Task: estimate the RS-DDH result for a beryllium dopant on a magnesium site in trigonal ordered Mg0.25Cd0.75S in No. 156 (1 in 4).
Answer: calculated maximum gap around the Fermi energy 2.744 eV and calculated energy gap between occupied and unoccupied states 2.744 eV

Q: What does GW (G0W0 from HSE06) give for FeSeO4 in Pmn21 (remark: not the ground state; doubtful)?
A: The calculated maximum gap around the Fermi energy is 3.279 eV.

Task: estimate the hybrid DFT (HSE06) result for a silicon dopant on an indium site (site 2 of 2) in monoclinic In2Al3BAs6 in No. 8 (1 in 6).
Answer: calculated maximum gap around the Fermi energy 1.084 eV and calculated energy gap between occupied and unoccupied states 0.000 eV

Task: estimate the hybrid DFT (HSE06) result for a selenium dopant on an oxygen site (site 3 of 5) in triclinic CaGe2O5 in No. 2 (3.33% Se).
Answer: calculated maximum gap around the Fermi energy 3.728 eV and calculated energy gap between occupied and unoccupied states 3.728 eV

Task: estimate the HSE06+D3(BJ) result for orthorhombic Sn7ZnO8 in No. 38.
Answer: calculated maximum gap around the Fermi energy 1.195 eV and calculated energy gap between occupied and unoccupied states 1.195 eV

Task: estimate the hybrid DFT (HSE06) result for triclinic AuSbS2 in No. 2.
Answer: calculated maximum gap around the Fermi energy 1.262 eV and calculated energy gap between occupied and unoccupied states 1.262 eV

Task: estimate the hybrid DFT (HSE06) result for an indium dopant on a mercury site (site 2 of 4) in triclinic Cd3Hg4STe6 in No. 1 (1 in 8).
Answer: calculated maximum gap around the Fermi energy 0.442 eV and calculated energy gap between occupied and unoccupied states 0.000 eV

Q: What does SOGGA give for a chromium dopant on a silicon site in orthorhombic BeSiN2 in No. 33 (1 in 8) (remark: doubtful)?
A: The calculated maximum gap around the Fermi energy is 1.531 eV.

Task: estimate the DFT-PBEsol result for a cadmium dopant on an aluminum site (site 2 of 2) in rhombohedral ordered Sc0.4Ga0.2Al0.4N in No. 160 (1 in 8) (remark: doubtful: the moment doesn't fit the electron count, so bands are partly filled on this k-mesh).
Answer: calculated maximum gap around the Fermi energy 1.153 eV and calculated energy gap between occupied and unoccupied states 0.000 eV

Task: estimate the GW (G0W0 from r2SCAN) result for a phosphorus dopant on a nitrogen site (next to 4 In and 2 Sc) in monoclinic YSc4In3N8 in No. 10 (1 in 16).
Answer: calculated maximum gap around the Fermi energy 1.735 eV and calculated energy gap between occupied and unoccupied states 1.735 eV

Q: What does TASK give for Sb2SSeI2 in Pm?
A: The calculated maximum gap around the Fermi energy is 1.595 eV and the calculated energy gap between occupied and unoccupied states is 1.595 eV.

Task: estimate the HISS result for a nanosheet of Ge2SnF8.
Answer: calculated maximum gap around the Fermi energy 5.735 eV and calculated energy gap between occupied and unoccupied states 5.735 eV

Q: What does M11 give for a gold dopant on a copper site (site 1 of 2) in kesterite Cu2ZnSnSe4 in No. 82 (1 in 10)?
A: The calculated maximum gap around the Fermi energy is 5.040 eV and the calculated energy gap between occupied and unoccupied states is 5.040 eV.
Measurements on undoped Cu2ZnSnSe4 (I-4) find a band gap of 1.0 eV (direct).

Task: estimate the hybrid DFT (HSE06) result for Mg2ZnS3 in Cc.
Answer: calculated maximum gap around the Fermi energy 4.068 eV and calculated energy gap between occupied and unoccupied states 4.068 eV

Task: estimate the hybrid DFT (HSE06) result for trigonal BaCa2MgSi2O8 in No. 147.
Answer: calculated maximum gap around the Fermi energy 6.934 eV and calculated energy gap between occupied and unoccupied states 6.934 eV

Task: estimate the HISS result for a potassium dopant on a calcium site in scheelite-type CaMoO4 in No. 88 (1 in 4).
Answer: calculated maximum gap around the Fermi energy 4.585 eV, calculated energy gap between occupied and unoccupied states 0.624 eV, total spin magnetic moment of the cell 1 Bohr magnetons and maximum spin magnetic moment on a single atom 0.257 Bohr magnetons
In the lab, undoped CaMoO4 (tetragonal scheelite, I41/a) shows a band gap of 4.5 eV (single crystal, optical absorption).